Simulation summary

[r²SCAN+rVV10] Sc3Pd2Pt [P4/mmm, #123]: cell volume per atom = 17.6 Å^3/atom
[optB88-vdW] rhombohedral dibismuth triselenide [R-3m, #166]: cell volume per atom = 29.5 Å^3/atom; vs observed: volume = 28.38 Å³/atom (diffraction)
[PBEsol] ordered Si0.75Ge0.25C [P-43m, #215]: cell volume per atom = 10.7 Å^3/atom
[r2SCAN] Cu3Zn [Pmm2, #25]: cell volume per atom = 11.9 Å^3/atom
[PET-OMat-S (machine-learned potential)] La5Ag [P4/mmm, #123], (110) biaxial strain, ε = +2%: cell volume per atom = 34.6 Å^3/atom
[MACE-MPA-0 (machine-learned potential)] Sn2AsTe [R-3m, #166]: cell volume per atom = 28.0 Å^3/atom
[MACE-MPA-0 (machine-learned potential)] Zr8Pt2AgAu [I4/mmm, #139], (100) biaxial strain, ε = -1.6%: cell volume per atom = 20.1 Å^3/atom
[EAM (force field)] WCu4Al3 [P4/mmm]: cell volume per atom = 14.3 Å^3/atom
[PBEsol] Hf3TaPd2Sb6 [Fmm2, #42]: cell volume per atom = 21.1 Å^3/atom
[r2SCAN] Rb2InScS4 [P2/m]: cell volume per atom = 25.0 Å^3/atom
[PBEsol] NbRhZn [I4mm]: cell volume per atom = 14.8 Å^3/atom
[r²SCAN+D3(BJ)] Sb2Se2Te [R3m, #160], +1.2% strain applied along the [1-100] axis: cell volume per atom = 29.0 Å^3/atom; vs observed: unstrained Sb2Se2Te (R3m): volume = 28.79 Å³/atom (diffraction)
[SevenNet-0 (machine-learned potential)] NbS [P-6m2], +1% biaxial strain in the (10-10) plane: cell volume per atom = 16.0 Å^3/atom; vs observed: unstrained NbS (P-6m2): volume = 15.55 Å³/atom (diffraction)
[PBEsol] Ga2AlN3 [P6_3mc, #186]: cell volume per atom = 11.1 Å^3/atom
[PET-OMAD-S (machine-learned potential)] L21 ScCu2Ga: cell volume per atom = 14.2 Å^3/atom; vs observed: volume = 14.59 Å³/atom (diffraction)
[PBEsol] BaSr3O8 [Immm]: cell volume per atom = 14.3 Å^3/atom